Calculated properties

* chalcopyrite ZnSiP2: r2SCAN r2SCAN λ_ep at a hole doping of 0.1 h⁺/atom 0.45, r2SCAN logarithmically averaged phonon energy ħω_log at a doping of 0.1 holes per atom 22.2 meV, r2SCAN superconducting transition temperature from anisotropic theory with 0.1 holes per atom 1.8 K, superconducting critical temperature T_c at a hole concentration of 0.1 per atom in r2SCAN 1.7 K
* cubic La3PbC (Pm-3m): PBEsol average linear CTE at 300 K from full quasi-harmonic PBEsol calculations 6.2 10⁻⁶/K, proportion of the positive thermal expansion contribution cancelled by negative-Grüneisen phonons at 300 K in PBEsol 11 %
* cubic BiNiSe (P213): HSE06, intrinsic part, bands filled at 300 K (remark: without its moments) σ_SH (HSE06) 473 ħ/e S/cm, HSE06 spin Hall conductivity with spin polarization parallel to the spin current 9 ħ/e S/cm
* orthorhombic Ca5Sn2As6 (Pbam): r2SCAN+rVV10 aa component of the lattice thermal conductivity tensor at 300 K (BTE with r2SCAN force constants) 1.04 W m-1 K-1, lattice thermal cond. κ_latt ∥ b (T = 300 K, r2SCAN, Boltzmann eq.) 0.81 W m-1 K-1, c-axis lattice thermal conductivity at 300 K from the Boltzmann transport equation with r2SCAN 2.08 W m-1 K-1, r2SCAN BTE mean free path Λ_50 at 50% thermal conductivity accumulation at 300 K 10.5 nm, average lattice thermal conductivity κ_L at 300 K without isotope scattering (Boltzmann transport equation, r2SCAN) 1.32 W m-1 K-1, four-phonon scattering fraction for heat-carrying modes at 300 K from the Boltzmann transport equation with r2SCAN 8.7 %
* antifluorite Mg2Ge (Fm-3m): r2SCAN V/N 21.5 Å³ per atom
* orthorhombic AgCu2SbS4 (Pmn21): r2SCAN heat of formation -0.26 eV per atom
* orthorhombic Hf3BN2 (Immm): the Boltzmann equation for a metal (r2SCAN, scaled by Ziman's formula, with PBEsol's spin-orbit correction) ρ_ph(77 K) from Ziman's formula (r2SCAN, with any SOC correction) 1.70 μΩ cm
* Ag2GeO3 (P212121): TASK theoretical smallest vertical gap minus fundamental gap at the TASK level 0.02 eV
* russellite Bi2WO6: r2SCAN wavenumber of the most intense Raman band in the region above 50 cm⁻¹ 801 cm⁻¹, differential Raman cross-section per unit volume of the most intense peak above 50 cm⁻¹ 509.5 10⁻⁹ per cm and steradian, total Raman scattering efficiency above 50 cm⁻¹ (excluding LO modes) 3930.4 10⁻⁹ per cm and steradian, strongest-peak-to-total Raman area ratio A_peak/A_total 13 %, frequency of the highest optical mode at q = 0 neglecting LO–TO splitting 985 cm⁻¹ [lab value: highest zone-centre phonon 816 cm⁻¹ (orthorhombic Aurivillius, powder, 300 K, Raman)]
* monoclinic YMoB3 (P21/m): r2SCAN with the coupling to phonons Sommerfeld constant from r2SCAN with any spin-orbit coupling correction included 2.71 mJ/(mol K²)
* orthorhombic SrLaCuSi3 (Fmmm): r2SCAN ratio of the two largest principal plasma energies (smaller/larger) 0.93, solar absorptance α_s (flat surface) 55 %, visible light transmittance of a film 10 nm thick 27 %, localised surface plasmon Q factor (−ε_1/ε_2) for 633 nm light 0.00, power reflection coefficient at 633 nm 39 %, reflectivity difference ΔR between polarisations at λ = 633 nm 19 points
* tetragonal La2Sc2Si2O (I4/mmm): r2SCAN ρ_calc 4.82 g/cm^3, decomposition energy (negative if stable) -82 meV atom⁻¹, electronic DOS g(E_F) 0.41 per eV per atom
* tetragonal Y5GaS4 (I4/m): r2SCAN heat of formation -2.00 eV per atom
* monoclinic Nd2Er3Te6 (C2/m): r2SCAN+rVV10 ρ_calc 7.40 g/cm^3, decomposition energy (negative if stable) -5 meV atom⁻¹, electronic DOS g(E_F) 0.44 per eV per atom
* monoclinic Mg2Zn3SeS4 (Cm), temperature: 300: r2SCAN+rVV10 lattice thermal conductivity along the most conductive direction at 300 K (BTE, r2SCAN) 12.45 W m-1 K-1, average lattice thermal conductivity κ_L at 300 K without isotope scattering (Boltzmann transport equation, r2SCAN) 10.74 W m-1 K-1, four-phonon scattering fraction for heat-carrying modes at 300 K from the Boltzmann transport equation with r2SCAN 8.6 %, r2SCAN BTE mean free path Λ_50 at 50% thermal conductivity accumulation at 300 K 162.0 nm, aa component of the lattice thermal conductivity tensor at 300 K (BTE with r2SCAN force constants) 10.13 W m-1 K-1, lattice thermal cond. κ_latt ∥ b (T = 300 K, r2SCAN, Boltzmann eq.) 12.45 W m-1 K-1
* monoclinic ScV2O6 (P21): r2SCAN+U ρ_calc 4.21 g/cm^3, decomposition energy (negative if stable) 85 meV atom⁻¹
* hexagonal NaAg2Zn3 (P6/mmm): r2SCAN ρ_calc 6.71 g/cm^3, decomposition energy (negative if stable) 19 meV atom⁻¹, crystal binding energy relative to isolated atoms 1.94 eV per atom, electronic DOS g(E_F) 0.37 per eV per atom
* rhombohedral V3C2 (R-3m): r2SCAN modulus of elasticity in shear 156 GPa, E-modulus 388 GPa
* rhombohedral Mg2InSbO6 (R3): r2SCAN theoretical energy gap 3.06 eV
* Rb2MnCl6 (Fm-3m): r2SCAN bulk elastic modulus 15 GPa
* tetragonal Cs2V5O13 (I4mm): r2SCAN+DMFT at 600 K with no U on the anions, paramagnetic, at long wavelengths zero-frequency electronic refractive index n(0) within DMFT 2.144
* trigonal ScNb2C3 (P-3m1), spin-orbit: if heavy: r2SCAN r2SCAN square-wire resistivity ρ (w = 8 nm, T = 300 K, any SOC correction included) 45.5 μΩ cm
* double perovskite Ca3WO6: r2SCAN average electron effective mass 1.32 m_0
* SrCaMgAs2 (Cmc21): r2SCAN+rVV10 aa component of the lattice thermal conductivity tensor at 300 K (BTE with r2SCAN force constants) 3.63 W m-1 K-1, lattice thermal cond. κ_latt ∥ b (T = 300 K, r2SCAN, Boltzmann eq.) 2.26 W m-1 K-1, c-axis lattice thermal conductivity at 300 K from the Boltzmann transport equation with r2SCAN 2.63 W m-1 K-1, r2SCAN BTE mean free path Λ_50 at 50% thermal conductivity accumulation at 300 K 24.7 nm, average lattice thermal conductivity κ_L at 300 K without isotope scattering (Boltzmann transport equation, r2SCAN) 2.87 W m-1 K-1, four-phonon scattering fraction for heat-carrying modes at 300 K from the Boltzmann transport equation with r2SCAN 8.2 %
* orthorhombic Sr2Si5N8(112) (Pmn21): r2SCAN (remark: may be polar) specific surface energy 2.07 J/m^2
* AgPtO2 (P2/m): HSE06, with r2SCAN's spin-orbit correction theoretical photodiode E_g 1.67 eV
* rhombohedral Y2Ir5P2 (R-3m): r2SCAN magnetic moment 0.00 Bohr magnetons per atom
* orthorhombic Sr3As4 (Fdd2): r2SCAN+rVV10 heat of formation -1.16 eV per atom
* trigonal Sr5Nb4O15 (P-3c1): HSE06 V/N 13.3 Å³ per atom [lab value: volume 13.30 Å³/atom (293 K, diffraction)]
* Cu2Sc2O5 (Pna21): r2SCAN+U modulus of elasticity in shear 69 GPa, E-modulus 182 GPa
* LiNbN2 (Pnma): HSE06 lattice thermal conductivity along the a axis at 300 K from the Boltzmann transport equation with HSE06 7.45 W m-1 K-1, lattice thermal conductivity along the b axis at 300 K from the Boltzmann transport equation with HSE06 13.18 W m-1 K-1, HSE06 lattice thermal conductivity κ_lat in the c direction at 300 K from the phonon Boltzmann equation 6.63 W m-1 K-1, Λ_50 at 300 K (phonon BTE, HSE06) 32.6 nm, κ_L,avg (300 K, isotopically pure, BTE, HSE06) 9.14 W m-1 K-1, Γ_4ph/Γ_total of heat-carrying modes (300 K, BTE, HSE06) 10.8 %
* Rh2O3(II)-type Ga2O3: r2SCAN magnetic moment 0.00 Bohr magnetons per atom